1. KAlSe2 in I4/mcm, +2.4% biaxial strain in the (001) plane, other dimensions held: HLE17 onset of strong absorption (10 per μm) 4.486 eV, reflectance at 589 nm 12.83 %, refractive index at 589 nm 2.116, extinction coefficient at 589 nm 0.000, refractive index at 193 nm 2.464, extinction coefficient at 193 nm 1.652
2. ZnHg3S2Se2 in Fmm2: HLE16 mean electron mass 0.10 m_e
3. trigonal Mg3Cd3S4Se2 in P3m1, biaxially strained by +3% in the (0001) plane, cell otherwise fixed: PBEsol mean electron mass 0.16 m_e
4. HfTa3W4 in P4/mmm: TPSS density of states within about 0.2 eV of the Fermi level 0.944 states/eV per atom
5. MnH2 in I4/mmm, at 15 GPa: r2SCAN (remark: not the ground state) volume 5.8 Å³/atom
6. rhombohedral strontium aluminum titanium oxide (SrAl2TiO6) in R32: r2SCAN volume 10.1 Å³/atom
7. rhombohedral Bi2Se3 (bismuth selenide) in R-3m, under 2 GPa: r2SCAN volume 26.6 Å³/atom; vs experimental value: Bi2Se3 (R-3m) at ambient pressure: volume = 28.38 Å³/atom (diffraction)
8. rhombohedral cadmium mercury zinc telluride (CdHg3Zn3Te7) in R3m, (0001) biaxial strain, ε = +1.2%: BLYP+D3(BJ) (remark: doubtful: the gap is so narrow that the bands may be crossed or inverted) theoretical smallest direct gap 0.051 eV
9. tetragonal lanthanum platinum indium silicide (La2Pt4InSi3) in P-4m2, (001) biaxial strain, ε = -1%: TASK theoretical band gap 0.00 eV
10. hexagonal ordered InSb0.5As0.5 in P-6m2, under 2 GPa: r2SCAN lattice constant a 4.053 Å, lattice constant c 21.19 Å, density 7.046 g/cm³, mean distance to the nearest neighbour 2.892 Å, shortest distance from As to its first shell of neighbours 2.809 Å, longest distance from As to its first shell of neighbours 2.900 Å
11. Co3PdNi4 in C2/m, at 2.5 GPa: PBEsol+DMFT theoretical band gap 0.00 eV
12. VCo6Ge6 in P6/mmm: optB86b-vdW (remark: doubtful: it includes the strain energy of another functional's geometry) energy of formation -0.21 eV/atom
13. delafossite copper aluminum oxide in R-3m, under uniaxial strain of +1% in the [0001] direction: r²SCAN0 theoretical band gap 4.38 eV
14. trigonal Al5InP2As4 in P3m1, under uniaxial strain of -1% in the [1-100] direction: HSE06 theoretical band gap 1.32 eV
15. hexagonal PF3 (phosphorus trifluoride) in P63mc, under 4 GPa: rev-vdW-DF2 theoretical smallest direct gap 5.817 eV
16. BaOsFeO6 in P-31m: HSE06 net moment 0.35 μB/atom
17. orthorhombic LaCu2BiO2S2 in Cmm2: SevenNet-0 (machine-learned potential) volume 16.7 Å³/atom
18. triclinic C4H5BrN2O in P-1, under 2 GPa: HSE06+D3(BJ) theoretical smallest direct gap 4.779 eV
19. rhombohedral PbSi6CGe6 in R3m: r2SCAN energy of formation 0.32 eV/atom
20. orthorhombic Sr2LiAgIn4Si2 in Amm2: PET-OMat-S (machine-learned potential) bulk modulus 42 GPa
21. tetragonal Ba2MgSe2F2 in P-4m2: r2SCAN density 4.776 g/cm³, mean distance to the nearest neighbour 2.628 Å, lattice constant a 4.228 Å, lattice constant c 9.626 Å, mean distance from the Mg site to its 4 nearest neighbours 2.625 Å
22. GaSc2N3 in Cmcm, Cmcm order with 22% unlike pairs: PET-MAD-S 1.6 (machine-learned potential) energy relative to the Amm2 order -14.71 meV/atom
23. monoclinic Rh3Ni3Cu intermetallic in Cm: HSE12s theoretical band gap 0.00 eV
24. trigonal ordered Hf1.5Ti0.5CS in P-3m1, P-3m1 chemical order, 20% hetero-pairs: r2SCAN energy of formation -1.52 eV/atom
25. Cs2Ru4As3P in Amm2: r2SCAN bulk modulus 43 GPa
26. tetragonal Hf4CrCN4 in I4mm: r2SCAN volume 11.4 Å³/atom
27. CTe2 in Cmce: HSE06+D3 volume 37.3 Å³/atom
28. orthorhombic lead tin sulfide (PbSnS2) in Amm2, (001) biaxial strain, ε = +1%: r²SCAN+rVV10 longest distance from S to its first shell of neighbours 2.949 Å, strain normal to the (001) plane -0.441 %
29. rhombohedral LuScO3 (lutetium scandate) in R3c: r2SCAN (remark: doubtful) hole mass (harmonic mean over directions) 1.594 m_e
30. tetragonal UPTe in P4/nmm: SevenNet-l3i5 (machine-learned potential) (remark: doubtful: it relaxed to a cell whose proportions differ from the given one's by over 8%) energy of formation -0.70 eV/atom
31. NiAgIn4 in P4/mmm: WC (remark: doubtful: it includes the strain energy of another functional's geometry) energy of formation -0.04 eV/atom
32. monoclinic MnCo2Pt8 intermetallic in C2/m: MS-PBEl net moment 0.88 μB/atom